{"formula": "fluorite-type PbF2", "xc": "vdW-DF-C09", "calculated energy gap [eV]": 4.25, "measured": "band gap 5.0 eV (cubic)"}
{"formula": "EuAl2", "sg": "Fd-3m", "xc": "DFT (r2SCAN)", "net magnetic moment μ [μ_B/atom]": 2.35}
{"formula": "orthorhombic VNbO4", "sg": "Cmmm", "case": "+3% uniaxial strain along [010]", "xc": "DFT (PBEsol)", "mean density of states in a window of roughly ±0.2 eV centred on E_F [states/eV per atom]": 0.552, "near-E_F spin polarization [%]": 82.25, "largest local spin magnetic moment μ_spin [μB]": 1.285}
{"formula": "monoclinic Hf3TiN4", "sg": "P21/m", "case": "-1.2% biaxial strain in the (100) plane", "xc": "DFT (PBEsol)", "longest Ti bond length in the first coordination shell [Å]": 2.226, "lattice strain Δd/d_0 of the (100) planes [%]": 0.884}
{"formula": "orthorhombic ZrSi3C2Ge2", "sg": "Amm2", "xc": "DFT (PBEsol)", "mean atomic volume [Å^3/atom]": 16.4}
{"formula": "NaCl-type CsI", "xc": "hybrid DFT (HSE06)", "calculated minimum direct energy gap [eV]": 5.024, "measured": "CsI (Pm-3m): band gap 6.2 eV"}
{"formula": "cubic AgSrLaTeO6", "sg": "F-43m", "xc": "DFT (r2SCAN)", "remark": "doubtful", "hole conductivity effective mass (directional harmonic mean) [m_0]": 0.751}
{"formula": "trigonal Mg2ZnO3", "sg": "P-3m1", "case": "-1% biaxial strain in the (0001) plane", "xc": "rigid-ion Morse (force field)", "lowest zone-centre optic mode frequency (negative when imaginary) [1/cm]": 162.4}